Ca$_{2}$Mn$_{2}$N (space group P4/mmm, tetragonal), -0.5% biaxial strain in the (001) plane / DFT (PBE) / unit cell dimension a: 5.035 Å / lattice constant c: 3.750 Å / crystal density: 3.564 g/cm3 / avg. NN distance r$_{NN}$: 2.385 Å / shortest Mn–neighbor distance in the first coordination shell: 1.875 Å / maximum distance from Mn to its first-shell neighbors: 3.139 Å
Gd3CeO4 (space group Amm2), at 15 GPa / DFT (PBE) / unit cell dimension a: 3.673 Å / lattice constant b: 7.354 Å / lattice constant c: 10.40 Å / crystal density: 7.987 g/cm3 / avg. NN distance r$_{NN}$: 2.245 Å
Nb$_{4}$S$_{3}$Se$_{5}$ (space group P3m1, trigonal), +3% biaxial strain in the (0001) plane / PBE+D3(BJ) / unit cell dimension a: 3.479 Å / lattice constant c: 23.61 Å / crystal density: 5.788 g/cm3 / avg. NN distance r$_{NN}$: 2.550 Å / shortest Nb–neighbor distance in the first coordination shell: 2.484 Å / maximum distance from Nb to its first-shell neighbors: 2.627 Å
wurtzite-derived MgGeN$_{2}$, -0.75% biaxial strain in the (001) plane / DFT (PBE) / unit cell dimension a: 5.508 Å / lattice constant b: 6.609 Å / lattice constant c: 5.246 Å / crystal density: 4.346 g/cm3 / avg. NN distance r$_{NN}$: 1.922 Å / shortest Ge–neighbor distance in the first coordination shell: 1.866 Å; vs experiment: MgGeN2 (Pna21): a = 5.502, b = 6.625, c = 5.184 Å (293 K, powder XRD, on the paper's own axes); unstrained MgGeN2 (Pna21): density = 4.41 g/cm³ (X-ray density, X-ray powder diffraction)
PbSnTe$_{2}$ (space group P4/mmm, tetragonal), +2.4% uniaxial strain along [001] / DFT (r2SCAN) / unit cell dimension a: 4.562 Å / lattice constant c: 6.613 Å / crystal density: 7.011 g/cm3 / avg. NN distance r$_{NN}$: 3.226 Å / shortest Pb–neighbor distance in the first coordination shell: 3.226 Å / maximum distance from Pb to its first-shell neighbors: 3.307 Å
TaNb$_{3}$CN$_{3}$ (space group Pmm2, orthorhombic), -0.5% uniaxial strain along [001] / DFT (PBEsol) / unit cell dimension a: 2.855 Å / lattice constant b: 2.965 Å / lattice constant c: 10.17 Å / crystal density: 9.912 g/cm3 / avg. NN distance r$_{NN}$: 2.207 Å / shortest N–neighbor distance in the first coordination shell: 2.195 Å
TiSTe, 2D slab / DFT (r2SCAN) / unit cell dimension a: 3.611 Å / avg. NN distance r$_{NN}$: 2.536 Å / thickness between the outermost atoms: 3.064 Å / shortest S–neighbor distance in the first coordination shell: 2.404 Å / maximum distance from S to its first-shell neighbors: 2.404 Å
ZrNb$_{5}$CN$_{5}$ (space group P3m1, trigonal) / DFT (r2SCAN) / unit cell dimension a: 3.021 Å / lattice constant c: 16.66 Å / crystal density: 8.043 g/cm3 / avg. NN distance r$_{NN}$: 2.204 Å
In$_{5}$As$_{2}$Sb$_{3}$ (space group R3m, rhombohedral), at 0.5 GPa / DFT (PBE) / unit cell dimension a: 4.555 Å / lattice constant c: 55.64 Å / crystal density: 5.426 g/cm3 / avg. NN distance r$_{NN}$: 2.755 Å / shortest Sb–neighbor distance in the first coordination shell: 2.820 Å / maximum distance from Sb to its first-shell neighbors: 2.873 Å
K$_{2}$Na$_{2}$H$_{4}$SeS$_{3}$ (space group Cm, monoclinic) / DFT (r2SCAN) / unit cell dimension a: 8.391 Å / lattice constant b: 9.534 Å / lattice constant c: 6.963 Å / crystal density: 1.993 g/cm3 / avg. NN distance r$_{NN}$: 1.865 Å / angle β between the conventional lattice vectors a and c: 114.8 deg
ferroelectric orthorhombic ZrO$_{2}$, -1% biaxial strain in the (001) plane / DFT (PBEsol) / unit cell dimension a: 5.204 Å / lattice constant b: 5.000 Å / lattice constant c: 5.105 Å / crystal density: 6.162 g/cm3 / avg. NN distance r$_{NN}$: 2.058 Å / shortest O–neighbor distance in the first coordination shell: 2.026 Å; vs experiment: ZrO2 (Pca21): a = 5.26, b = 5.068, c = 5.077 Å (diffraction, on the paper's own axes); unstrained ZrO2 (α, monoclinic, P21/c): density = 5.68 g/cm³ (293 K)
Cs$_{2}$Sn$_{2}$Br$_{3}$I$_{3}$ (space group Pmmm, orthorhombic) / DFT (PBE) / unit cell dimension a: 5.881 Å / lattice constant b: 6.144 Å / lattice constant c: 12.64 Å / crystal density: 4.084 g/cm3 / avg. NN distance r$_{NN}$: 3.263 Å
Ga$_{2}$InAl$_{2}$N$_{5}$ (space group R3m, rhombohedral) / DFT (LDA) / unit cell dimension a: 2.974 Å / lattice constant c: 36.69 Å / crystal density: 6.702 g/cm3 / avg. NN distance r$_{NN}$: 2.081 Å / shortest In–neighbor distance in the first coordination shell: 2.242 Å / maximum distance from In to its first-shell neighbors: 2.250 Å
HfTi$_{3}$O$_{8}$ (space group Immm, orthorhombic), +3.6% biaxial strain in the (001) plane / DFT (r2SCAN) / unit cell dimension a: 6.272 Å / lattice constant b: 6.797 Å / lattice constant c: 6.531 Å / crystal density: 5.369 g/cm3 / avg. NN distance r$_{NN}$: 2.003 Å / shortest Ti–neighbor distance in the first coordination shell: 1.980 Å
SnSi3Ge4 (space group P3m1), +2.4% biaxial strain in the (0001) plane / DFT (PBE) / unit cell dimension a: 4.154 Å / lattice constant c: 26.63 Å / crystal density: 4.118 g/cm3 / avg. NN distance r$_{NN}$: 2.484 Å / shortest Sn–neighbor distance in the first coordination shell: 2.609 Å / maximum distance from Sn to its first-shell neighbors: 2.686 Å
NaLuS$_{2}$ (space group R$\bar{3}$m, rhombohedral), +3% uniaxial strain along [1-100] / DFT (r2SCAN) / unit cell dimension a: 3.971 Å / lattice constant c: 19.62 Å / crystal density: 4.957 g/cm3 / avg. NN distance r$_{NN}$: 2.743 Å / shortest Na–neighbor distance in the first coordination shell: 2.887 Å / maximum distance from Na to its first-shell neighbors: 2.930 Å; vs experiment: unstrained NaLuS2 (R-3m): a = 3.891, c = 19.85 Å (300 K, diffraction)
Hf3ZrO8 (space group Pmm2), +0.5% uniaxial strain along [001] / DFT (LDA) / unit cell dimension a: 3.534 Å / lattice constant b: 7.067 Å / lattice constant c: 5.110 Å / crystal density: 9.818 g/cm3 / avg. NN distance r$_{NN}$: 2.053 Å / shortest Zr–neighbor distance in the first coordination shell: 2.066 Å
Na$_{2}$MnCl$_{4}$ (space group Pbam, orthorhombic) / DFT (PBE) / unit cell dimension a: 6.967 Å / lattice constant b: 12.05 Å / lattice constant c: 3.872 Å / crystal density: 2.480 g/cm3 / avg. NN distance r$_{NN}$: 2.621 Å / shortest Mn–neighbor distance in the first coordination shell: 2.498 Å; vs experiment: a = 6.93, b = 11.86, c = 3.86 Å (diffraction, on the paper's own axes), density = 2.54 g/cm³ (Sr2PbO4 type, single crystal, X-ray density)
In$_{4}$SeS$_{3}$ (space group Pm, monoclinic) / DFT (PBEsol) / unit cell dimension a: 4.404 Å / lattice constant b: 3.994 Å / lattice constant c: 10.79 Å / crystal density: 5.551 g/cm3 / avg. NN distance r$_{NN}$: 2.542 Å / angle β between the conventional lattice vectors a and c: 90.32 deg
Hf$_{2}$ZrTiO$_{8}$ (space group C222, orthorhombic), +1.5% biaxial strain in the (001) plane / DFT (PBEsol) / unit cell dimension a: 5.635 Å / lattice constant b: 10.47 Å / lattice constant c: 5.459 Å / crystal density: 6.434 g/cm3 / avg. NN distance r$_{NN}$: 2.003 Å / shortest Ti–neighbor distance in the first coordination shell: 1.954 Å
HfWO$_{4}$ (space group Pmn2$_{1}$, orthorhombic), -1.2% biaxial strain in the (001) plane / DFT (PBE) / unit cell dimension a: 2.999 Å / lattice constant b: 9.701 Å / lattice constant c: 4.986 Å / crystal density: 9.762 g/cm3 / avg. NN distance r$_{NN}$: 2.016 Å / shortest Hf–neighbor distance in the first coordination shell: 2.043 Å
LaInN2 (space group P4/mmm) / DFT (r2SCAN) / unit cell dimension a: 3.587 Å / lattice constant c: 4.978 Å / crystal density: 7.304 g/cm3 / avg. NN distance r$_{NN}$: 2.489 Å
In2Al2PAs3 (space group Cm) / DFT (PBEsol) / unit cell dimension a: 13.67 Å / lattice constant b: 4.111 Å / lattice constant c: 7.134 Å / crystal density: 4.536 g/cm3 / avg. NN distance r$_{NN}$: 2.467 Å / angle β between the conventional lattice vectors a and c: 100.1 deg
MnFe$_{2}$Pd$_{2}$Ni$_{7}$ (space group Pmm2, orthorhombic), -1.6% uniaxial strain along [010] / DFT (PBE) / unit cell dimension a: 3.648 Å / lattice constant b: 3.595 Å / lattice constant c: 10.99 Å / crystal density: 9.104 g/cm3 / avg. NN distance r$_{NN}$: 2.528 Å / shortest Fe–neighbor distance in the first coordination shell: 2.465 Å